- La5InTe4 (I4/m), neutral Te vacancy, 30-atom cell, from the pure elements: PBEsol formation energy 4.17 eV
- chalcopyrite CuGaS2 (I-42d), substitutional Pd impurity at the Cu site (Pd_{Cu}), 1 in 8: mTASK net spin moment of the cell 1 μB, largest spin moment on one atom 0.459 μB
- lithium magnesium ruthenium oxide (Li2MgRuO4) (P2/m), neutral antisite Li on the Ru sublattice (Li_{Ru}), 32-atom cell: HSE06 calculated widest gap near the Fermi level 1.756 eV, calculated gap between filled and empty levels 1.756 eV, net spin moment of the cell 9 μB, largest spin moment on one atom 1.853 μB
- yttrium vanadium oxide (Y6VO12) (R-3), neutral Y monovacancy (v_{Y}), 38-atom cell, from the pure elements: PBEsol formation energy 13.12 eV
- scandium vanadium boride (ScV2B6) (P6/mmm), (10-10) surface, 13.6 Å film: HSEsol work function 5.62 eV
- lanthanum zinc silicide (LaZnSi) (P63/mmc), substitutional In impurity at the Si site (In_{Si}), 1 in 12: r²SCAN+rVV10 substitution energy 0.93 eV
- sodium beryllium phosphide (NaBeP) (P-6m2), (11-20) surface, 9.1 Å film: r2SCAN electron affinity 3.20 eV
- Sr-Mg-Zn-Ga compound SrMgZn2Ga2 (C2/m): PBEsol volume 20.3 Å³/atom
- GeNb2Si3Ta4Zr2 (I4mm): GAM density of states within about 0.4 eV of the Fermi level 0.466 states/eV per atom, energy of mixing from ZrNbTa2Ge2 and ZrNbTa2Si2 in the P4mm structure 0.918 meV/atom
- cobalt zinc germanide (Co3Zn2Ge2) (R-3m), substitutional Rh impurity at the Co site (Rh_{Co}) (11-fold site), 1 in 12: LDA (remark: doubtful: it includes the strain energy of another functional's geometry) substitution energy -0.24 eV
- thallium copper sulfide (TlCuS) (P4/nmm), nanosheet, 2 layers: r²SCAN+rVV10 calculated smallest direct gap 0.955 eV
- AlCN2Ti4 (P63/mmc): PBEsol formation energy -1.38 eV/atom
- titanium vanadium tin oxide (TiV2SnO) (Cmcm): r2SCAN formation energy -0.97 eV/atom
- lanthanum vanadium nickel phosphide (LaVNiP2) (I-4m2), (100) surface, 5.7 Å film: r2SCAN surface energy 1.61 J/m2
- zinc-blende AlN: r2SCAN lattice constant a 4.370 Å [experiment: a = 4.38 Å (zincblende)]
- lead zirconium oxide (PbZrO3) (R3c): r2SCAN volume 14.5 Å³/atom [experiment: PbZrO3 (Pbam): volume 14.25 Å³/atom (300 K, diffraction)]
- GeMg2Se4 (I-42m), neutral Mg monovacancy (V_{Mg}), 35-atom cell: RS-DDH calculated widest gap near the Fermi level 2.167 eV, calculated gap between filled and empty levels 0.000 eV, net spin moment of the cell 2 μB, largest spin moment on one atom 0.258 μB [experiment: undoped GeMg2Se4 (orthorhombic, Pnma): band gap 2.02 eV (single crystal)]
- hafnium platinum sulfide (Hf3PtS8) (P2/m), nanosheet, 2 layers: rVV10 electron affinity 5.31 eV
- BiNbO4 (C2/c), (010) surface, 5.6 Å film: r2SCAN electron affinity 4.58 eV
- Ba7Cl2F12 (P-6), substitutional Te impurity at the Cl site (Te_{Cl}) (18-fold site), 1 in 4: GW (G0W0@r²SCAN) calculated widest gap near the Fermi level 3.952 eV, calculated gap between filled and empty levels 2.660 eV
- NbSSe (Cm): rVV10 volume 21.3 Å³/atom
- palladium indium sulfide (Pd3In2S2) (R-3m), neutral In monovacancy (V_{In}) (6-fold site), 28-atom cell: r2SCAN mean outward shift of the defect site's first shell of neighbours 0.096 Å, largest shift of a host atom 0.110 Å
- magnesium zinc oxide (MgZnO2) (P4/nmm), (100) surface, 6.0 Å film: PBEsol ionization potential 4.78 eV
- SrMg2H6 (P4/mmm): TASK calculated widest gap near the Fermi level 4.654 eV, calculated gap between filled and empty levels 4.654 eV